crystal & symmetry & case & method & remark & volume [Å³/atom] & observed \\
\hline
HgPb3Se2Te2 & Cmmm & -1.2% biaxial strain in the (010) plane & DFT (PBEsol) & - & 29.1 & - \\
Pb₃Sn₂Se₅ & I4/mmm & (001) plane strained biaxially by -0.5% & r2SCAN meta-GGA & - & 28.4 & - \\
Zr₄N₃ & R3m & (0001) plane strained biaxially by -1.6% & DFT-LDA & - & 12.9 & - \\
IrCuO₄ & Cmmm & - & r2SCAN meta-GGA & - & 10.2 & - \\
ZnSb₂O₆ & C2/m & under 20 GPa pressure & DFT (PBEsol) & - & 10.6 & ZnSb2O6 (P42/mnm) at ambient pressure: volume = 11.19 Å³/atom (diffraction) \\
AgSnZnMnSe₄ & C2 & all spins aligned parallel & DFT (PBEsol) & - & 25.6 & - \\
Cd₄MgZnSe₄Te₂ & Pmm2 & under 3 GPa pressure & DFT (PBEsol) & - & 27.2 & - \\
ZnSn₂Se₃ & I4/mmm & - & r2SCAN meta-GGA & - & 25.6 & - \\
ordered HfSi₁.₂₅Ge₀.₇₅ & Cm & - & PET-OMat-S (machine-learned potential) & - & 17.0 & - \\
α-cristobalite SiO₂ & - & - & non-SCC DFTB (tight binding) & - & 13.5 & volume = 14.35 Å³/atom (diffraction) \\
V₄AgAuS₈ & Cm & under 3 GPa pressure & DFT (PBEsol) & - & 17.8 & - \\
BeAg₂GeSe₄ & Fmm2 & - & DFT (PBEsol) & - & 22.5 & - \\
SrCa₂Cr₃Ni₃P₆ & F222 & under 3 GPa pressure & CHGNet 0.3.0 (machine-learned potential) & - & 15.4 & - \\
TiCo₆Al₅ & Cmmm & - & HSE06 hybrid DFT & - & 11.4 & - \\
MoZn₇ & Fm3̄m & - & r2SCAN meta-GGA & - & 14.3 & - \\
palmierite-type Ba3Nb2O8 & R-3m & at 4.5 GPa & DFT (PBEsol) & - & 16.0 & Ba3Nb2O8 (R-3m) at ambient pressure: volume = 17.29 Å³/atom (diffraction) \\
K₅CuO₂Te & P4/mmm & - & MACE-MPA-0 (machine-learned potential) & - & 29.5 & - \\
Ru2Cu3 & R-3m & - & r2SCAN meta-GGA & - & 12.6 & - \\
RbKS5 & Cm & - & vdW-DF-C09 & - & 27.5 & - \\
Sc₅SiSeS₃ & Cm & (010) plane strained biaxially by -1.2% & PET-OMat-S (machine-learned potential) & - & 18.5 & - \\
Sc₂In₂AlN₅ & R3m & under 20 GPa pressure & PET-OMat-S (machine-learned potential) & - & 10.5 & - \\
Fe3Al4 & C2/m & - & r2SCAN meta-GGA & - & 13.9 & - \\
HgCd₂S₂Se & I4mm & - & DFT (PBEsol) & - & 20.9 & - \\
VMnIrAu & Pmmm & - & DFT-LDA & doubtful & 13.5 & - \\
CO₂ & Pbcn & - & r2SCAN+D3(BJ)-ATM & - & 14.4 & CO2 (Pa-3): volume = 14.82 Å³/atom (150 K, diffraction) \\
benzene I (C₆H₆) & - & (010) plane strained biaxially by +2.25% & r2SCAN+D3(BJ) & - & 9.5 & unstrained C6H6 (Pbca): volume = 10.30 Å³/atom (150 K, diffraction) \\
Hf2ZrSiO8 & P-42m & - & r2SCAN meta-GGA & - & 10.4 & - \\
Ta₃Au & Cmmm & under 8 GPa pressure & PET-OMat-S (machine-learned potential) & - & 17.3 & Ta3Au (Pm-3n) at ambient pressure: volume = 17.78 Å³/atom (diffraction) \\
Ru₄Cu₃Al₃ & Cm & (001) plane strained biaxially by -0.8% & DFT (PBEsol) & - & 12.9 & - \\
Nb₂MoWPt₂Al₁₀ & Fmm2 & under 5 GPa pressure & vdW-DF2 & - & 15.8 & - \\
CdPb4S5 & I4/mmm & - & PET-OMAD-S (machine-learned potential) & - & 24.7 & - \\
ordered Cd₀.₅Hg₀.₅Se & R3m & - & PET-OMat-S+D3(BJ) (machine-learned potential) & - & 29.1 & - \\